compound  symmetry  system  theory  volume [Å³/atom]  experiment
NiPtAu2Ag4  Pm  +1.5% biaxial strain in the (001) plane  EAM (force field)  16  -
C$_4$H$_5$BrClN$_3$  P-1, no. 2  at 1.5 gigapascals  rVV10  11  C4H5BrClN3 (P-1) at ambient pressure: volume = 11.97 Å³/atom (158 K, diffraction)
Pb2Ti2O5  P4/mmm  -  PBEsol+U  14  -
Ti$_2$MgO$_4$  Fd-3m, no. 227  +1.2% axial strain in the [111] direction  GFN1-xTB (tight binding)  9  -